First-principles data

FeAl (space group Pm-3m), +2% biaxial strain in the (001) plane by GGA-PBE → volume per atom 12.2 Å³/atom; vs expt.: unstrained FeAl (Pm-3m): volume = 12.32 Å³/atom (diffraction)
YGaAlN3 (space group Imm2) by GGA-PBE → volume per atom 11.2 Å³/atom
NiMn2Se4 (space group Fd-3m) by SevenNet-0 (machine-learned potential) → volume per atom 18.0 Å³/atom
spinel Sn3N4 (space group Fd-3m) by SCAN → volume per atom 13.2 Å³/atom
ordered HfS1.5Se0.5 (space group P3m1) by rVV10 → volume per atom 23.4 Å³/atom
layered perovskite Sr2VO4 by MACE-MPA-0 (machine-learned potential) → volume per atom 13.7 Å³/atom; vs expt.: volume = 13.22 Å³/atom (diffraction)
zinc-blende GeC, under biaxial strain of +1% in the (001) plane by GGA-PBE → volume per atom 12.4 Å³/atom
B3NP2 (space group P3m1), uniaxial strain ε = -0.75% along [11-20] by GFN1-xTB (tight binding) → volume per atom 10.0 Å³/atom
Rb2Ca2FeO4 (space group C2/m) by PBE+U → volume per atom 18.6 Å³/atom
CoNiCu (space group I4mm), +0.5% uniaxial strain along [110] by GGA-PBEsol → volume per atom 10.7 Å³/atom
GaAl3Sb4 (space group R3m), -0.75% biaxial strain in the (0001) plane by GGA-PBE → volume per atom 29.9 Å³/atom
ordered Sn0.2Si0.3Ge0.5 (space group Imm2), uniaxial strain ε = +3% along [010] by GGA-PBEsol → volume per atom 24.3 Å³/atom
SnSi4C5 (space group R3m), +3% uniaxial strain along [11-20] by DFT-LDA → volume per atom 11.3 Å³/atom
NaZn2Ga2 (space group I4/mmm) by DFT-LDA → volume per atom 17.6 Å³/atom
W3ReS4Se4 (space group P3m1), at p = 4 GPa by PBE+D3(BJ) → volume per atom 17.4 Å³/atom
rock-salt AgCl, under biaxial strain of -1.5% in the (110) plane by GFN1-xTB (tight binding) → volume per atom 21.5 Å³/atom; vs expt.: unstrained AgCl (Fm-3m): volume = 21.33 Å³/atom (diffraction)
GeSc2SeTe3 (space group Imm2) by PET-OMat-S (machine-learned potential) → volume per atom 28.2 Å³/atom
ordered W0.5Mo0.5O3 (space group P4cc) by GGA-PBEsol → volume per atom 13.5 Å³/atom
AlNb (space group P4/mmm) by GGA-PBE → volume per atom 16.8 Å³/atom
ordered GeS0.5Te0.5 (space group Cm), at p = 4 GPa by GGA-PBEsol → volume per atom 21.2 Å³/atom
AlGaCO (space group R3m), at 20 GPa by rev-vdW-DF2 → volume per atom 10.7 Å³/atom
Ba5In4S7Te4 (space group Imm2), under biaxial strain of +2% in the (001) plane by MACE-MPA-0+D3(BJ) (machine-learned potential) → volume per atom 32.1 Å³/atom; vs expt.: unstrained Ba5In4S7Te4 (Imm2): volume = 31.43 Å³/atom (293 K, diffraction)
ordered W0.5Mo0.5 (space group Cmme) by SevenNet-0 (machine-learned potential) → volume per atom 16.1 Å³/atom
Ta4Co7Ag (space group C2/m) by PET-OMat-S (machine-learned potential) → volume per atom 13.3 Å³/atom
Sn4C3Ge (space group P3m1), under biaxial strain of -3.6% in the (11-20) plane by rev-vdW-DF2 → volume per atom 18.3 Å³/atom
alpha-AlH3, under biaxial strain of -2.4% in the (0001) plane by GGA-PBEsol → volume per atom 7.7 Å³/atom; vs expt.: unstrained AlH3 (Pnnm): volume = 9.52 Å³/atom (293 K, diffraction)
PtPdSi2 (space group Pmn21), uniaxial strain ε = +2% along [010] by GGA-PBE → volume per atom 15.3 Å³/atom
Ga4N2PAs (space group Pm) by GGA-PBEsol → volume per atom 16.1 Å³/atom
HfPtS4 (space group P2/m) by PBE+D3(BJ) → volume per atom 19.7 Å³/atom
monoclinic AlNbO4, under biaxial strain of -1.5% in the (001) plane by GGA-PBE → volume per atom 11.8 Å³/atom
Ca3SbVO7 (space group I4mm) by PET-OMat-S (machine-learned potential) → volume per atom 13.2 Å³/atom
Ge4Si (space group Imma), -2% biaxial strain in the (010) plane by GFN1-xTB (tight binding) → volume per atom 23.3 Å³/atom